First-principles data

Q: What does r2SCAN give for MoP2 (molybdenum diphosphide) (space group C2/m, #12)?
A: The heat of formation is -0.5 eV atom⁻¹.

Q: What does HSE06 give for alpha-ThSi2-type LaGe2 (space group I41/amd) (+0.5% uniaxial strain along [001])?
A: The min. optical phonon freq. at Γ (imag. as negative) is 62.63 1/cm.

Task: estimate the PBEsol result for Mg3Zn3S2Se2Te2 (space group P1, #1).
Answer: calculated E_gap 1.2 eV

Q: What does HSE06 give for FrK3Br4 (space group Cmmm) (on the lattice of FrK3Cl4)?
A: The mean nearest-neighbour (NN) spacing is 3.215 Å and the avg. NN distance at the Br site (6 neighbors) is 3.296 Å.

Q: What does evGW0@r2SCAN give for vacancy-ordered double perovskite Rb2SnCl6 (space group Fm-3m) (-2% uniaxial strain along [001])?
A: The calculated E_gap is 5.7 eV.
In experiments on unstrained Rb2SnCl6 (Fm-3m), the optical gap is 4.42 eV (powder, diffuse reflectance).

Task: estimate the HSE06 result for CdTe (cadmium telluride) (remark: without LO-TO splitting).
Answer: top zone-centre optical mode 136 1/cm
Experimentally, CdTe (F-43m) has a highest zone-centre phonon of 141 cm⁻¹ (Raman scattering).

Task: estimate the HSE06 result for RbMgP (space group P4/nmm).
Answer: calculated direct band gap 2.378 eV

Q: What does PBEsol give for CsPbO6I (space group P312, #149) (pressure: 10 GPa)?
A: The mean atomic volume is 16 Å³/atom.

Q: What does r2SCAN give for α-B (space group R-3m) (-1.2% biaxial strain in the (0001) plane)?
A: The static relative permittivity is 9.
Measurements on unstrained B (β-rhombohedral, R-3m) find a static permittivity of 11.55 (DC).

Task: estimate the PET-OMAD-S (machine-learned potential) result for WVSiGe3 (space group Amm2, #38) (remark: without LO-TO splitting).
Answer: top zone-centre optical mode 315 1/cm

Q: What does r2SCAN give for AlGaTa2O8 (space group Cm)?
A: The heat of formation is -2.9 eV atom⁻¹.

Task: estimate the HSE06+D3 result for BiF3 (space group Cmcm).
Answer: cell length a 3.804 Å, cell parameter along the b axis 7.934 Å, cell parameter along the c axis 7.255 Å, theoretical density 8.068 g/cm^3 and mean nearest-neighbour (NN) spacing 2.292 Å
Measurements on BiF3 (phase not stated) find a density of 8.3 g/cm³.

Task: estimate the PBEsol result for NaTl2InBr4 (space group P2/m, #10).
Answer: compression modulus 21 GPa

Task: estimate the MACE-MPA-0 (machine-learned potential) result for LaScAs (space group P4/nmm, #129).
Answer: mean atomic volume 24 Å³/atom

Task: estimate the r2SCAN result for MnFe2Ga (space group Fm-3m) (on the lattice of MnFe2Si) (remark: doubtful).
Answer: min. optical phonon freq. at Γ (imag. as negative) 205.7 1/cm

Q: What does PBEsol give for chalcopyrite CuBSe2 (space group I-42d) (-1.5% biaxial strain in the (100) plane)?
A: The min. optical phonon freq. at Γ (imag. as negative) is 69.51 1/cm.